Task: estimate the r2SCAN+U result for LaFe3(BO3)4 in R32.
Answer: cell volume per atom 10 Å³ per atom
Experimentally, LaFe3(BO3)4 (R32) has a volume of 10.09 Å³/atom (diffraction).